DFT results

orthorhombic CrVB<sub>8</sub> [Pmn2<sub>1</sub>, no. 31], at 8 GPa
functional: DFT-PBEsol
density of states N(E) averaged over approximately E<sub>F</sub> ± 0.4 eV: 0.235 states/eV per atom

tetragonal CoCuLuP<sub>2</sub> [I-4m2, no. 119]
functional: WC
volume per atom: 13.6 Å³ per atom

trigonal CrTa<sub>2</sub>Hf<sub>3</sub>N<sub>6</sub> [P3m1, no. 156]
functional: DFT-HSE06
density of states N(E) averaged over approximately E<sub>F</sub> ± 0.4 eV: 0.124 states/eV per atom
spin polarization near the Fermi level: 9.90 %
maximum spin magnetic moment on a single atom: 2.819 μ_B

trigonal PbAs [P-3m1, no. 164]
functional: r2SCAN+rVV10
density ρ: 7.889 g/cm3
average nearest-neighbor distance: 2.762 Å
lattice constant a: 4.244 Å
c: 7.615 Å
d<sub>min</sub>(Pb–any atom): 2.762 Å

Li4Sc3InTe8 [C2/m]
functional: MS1
remark: doubtful: the gap is so narrow that the bands may be inverted
average electron effective mass: 0.17 m_e

tetragonal TaZrScO<sub>6</sub> [P4<sub>2</sub>nm, no. 102], +0.75% shear strain between [001] and [110]
functional: DFT-r2SCAN
computed E<sub>g</sub> (direct): 3.891 eV

tetragonal RhCr<sub>2</sub>Ta<sub>3</sub> [P4/mmm, no. 123]
functional: MS-PBEl
remark: doubtful: it includes the strain energy of another functional's geometry
ΔH<sub>f</sub>: -0.20 eV atom⁻¹

tetragonal Ba<sub>5</sub>Sb<sub>2</sub>OSe [P4/mmm, no. 123]
functional: TPSSh
optical absorption threshold at 10 per micron: 1.939 eV
reflectance at 589 nm: 28.64 %
refractive index at 589 nm: 3.155
optical constant k at λ = 589 nm: 0.650
refractive index at 193 nm: 1.578
optical constant k at λ = 193 nm: 1.623

orthorhombic germanium dioxide (GeO<sub>2</sub>) [Pbca, no. 61]
functional: DFT-PBEsol
volume per atom: 9.8 Å³ per atom
lab value: GeO2 (P42/mnm): volume = 9.26 Å³/atom (diffraction)

LiNi2 [Fd-3m]
functional: OFR2
ΔH<sub>f</sub>: 0.00 eV atom⁻¹

A15 RhCr<sub>3</sub>, -1% biaxial strain in the (001) plane
functional: DFT-PBEsol
computed bandgap energy: 0.00 eV
lab value: unstrained RhCr3 (A15, Pm-3n): band gap = 0 eV (a metal, no gap)

orthorhombic Ni<sub>2</sub>Cu<sub>2</sub>RhTa [Imm2, no. 44]
functional: DFT-r2SCAN
ΔH<sub>f</sub>: -0.20 eV atom⁻¹

wurtzite aluminum antimonide
functional: DFT-r2SCAN
lattice constant a: 4.359 Å
c: 7.184 Å
density ρ: 4.179 g/cm3
average nearest-neighbor distance: 2.675 Å
lab value: AlSb (sphalerite, F-43m): density = 4.218 g/cm³

rhombohedral SnAu<sub>2</sub>Sb<sub>2</sub> [R-3m, no. 166], -1.5% biaxial strain in the (0001) plane
functional: r2SCAN+SOC
density of states N(E) averaged over approximately E<sub>F</sub> ± 0.2 eV: 0.436 states/eV per atom

NaInHfF6 [P312]
functional: DFT-PBEsol
density ρ: 4.344 g/cm3
average nearest-neighbor distance: 2.127 Å
lattice constant a: 5.877 Å
⟨d<sub>NN</sub>⟩ (Hf site, 6-fold coordination): 2.011 Å

trigonal Pd<sub>3</sub>Pt<sub>2</sub>Si<sub>4</sub> [P3m1, no. 156], at 5 GPa
functional: BEEF-vdW
density of states N(E) averaged over approximately E<sub>F</sub> ± 0.2 eV: 0.363 states/eV per atom

hexagonal K<sub>2</sub>LiF<sub>6</sub> [P-62m, no. 189]
functional: PBEsol+D3(BJ)
density of states N(E) averaged over approximately E<sub>F</sub> ± 0.2 eV: 1.806 states/eV per atom

monoclinic FeZr<sub>2</sub>Si<sub>2</sub> [C2/m, no. 12], -1% uniaxial strain along [001]
functional: PET-OMat-S (machine-learned potential)
strain energy: 1.054 meV atom⁻¹
σ (uniaxial, tension positive): -2.142 GPa

rhombohedral CdPbSTe [R3m, no. 160], at 0.5 GPa
functional: DFT-r2SCAN
volume per atom: 27.0 Å³ per atom

trigonal Al<sub>6</sub>Cu<sub>3</sub>Ru [P3m1, no. 156]
functional: DFT-PBEsol
ΔH<sub>f</sub>: -0.33 eV atom⁻¹

monoclinic Zn<sub>3</sub>HgBeSe<sub>5</sub> [C2, no. 5], Imm2 order with 40% unlike pairs
functional: PET-OMat-S (machine-learned potential)
volume per atom: 23.6 Å³ per atom

tetragonal Ti<sub>5</sub>AgCo<sub>4</sub> [P4/mmm, no. 123]
functional: DFT-PBEsol
ΔH<sub>f</sub>: -0.32 eV atom⁻¹

Hg4SeSTe2 [I-4]
functional: SevenNet-l3i5 (machine-learned potential)
G<sub>VRH</sub>: 11.06 GPa
Young's modulus E in the Hill approximation: 30.31 GPa
elastic stiffness coefficient c<sub>11</sub>: 47.20 GPa
elastic stiffness coefficient c<sub>12</sub>: 35.09 GPa
elastic stiffness coefficient c<sub>13</sub>: 34.62 GPa
elastic stiffness coefficient c<sub>33</sub>: 47.15 GPa

orthorhombic Ti<sub>6</sub>TeS [Amm2, no. 38], Amm2 order with 67% unlike pairs
functional: r2SCAN+rVV10
E − E(Amm2 order, 0% unlike pairs): 7.220 meV atom⁻¹